| Formula | Symmetry | Functional | Remark | Highest-frequency Γ mode without LO–TO splitting [cm-1] | experiment |
|---|---|---|---|---|---|
| Ta11Ru | Immm | DFT-PBEsol | without LO-TO splitting | 184 | - |
| PtPd<sub>2</sub>Ge<sub>4</sub> | R-3m | PET-MAD-S 1.6 (machine-learned potential) | without LO-TO splitting | 220 | - |
| ZnV2O6 | Amm2 | DFT-PBEsol | without LO-TO splitting | 1063 | ZnV2O6 (C2/m): highest zone-centre phonon = 914 cm⁻¹ (powder, Raman) |
| Fe3Ni5 | R3m | DFT-PBEsol | without LO-TO splitting | 324 | - |
| Bi2STeI2 | Pm | rVV10 | without LO-TO splitting | 216 | - |
| Co3AuSn2 | P-3m1 | DFT-PBEsol | without LO-TO splitting | 226 | - |
| CoAl<sub>12</sub> | Im-3 | MACE-MPA-0 (machine-learned potential) | without LO-TO splitting | 321 | - |
| V<sub>5</sub>Co | Cmmm | DFT-PBEsol | without LO-TO splitting | 321 | - |
| Pd<sub>2</sub>SnSe<sub>3</sub> | P-3m1 | PET-OMat-S (machine-learned potential) | without LO-TO splitting | 226 | - |
| MgMn<sub>2</sub>O<sub>8</sub> | P-3m1 | PET-OMat-S+D3(BJ) (machine-learned potential) | without LO-TO splitting | 1013 | - |
| Fe2CoNi4 | I4/mmm | MEAM (force field) | without LO-TO splitting | 308 | - |
| CaLa2Pd | Pnma | DFT-PBEsol | without LO-TO splitting | 167 | - |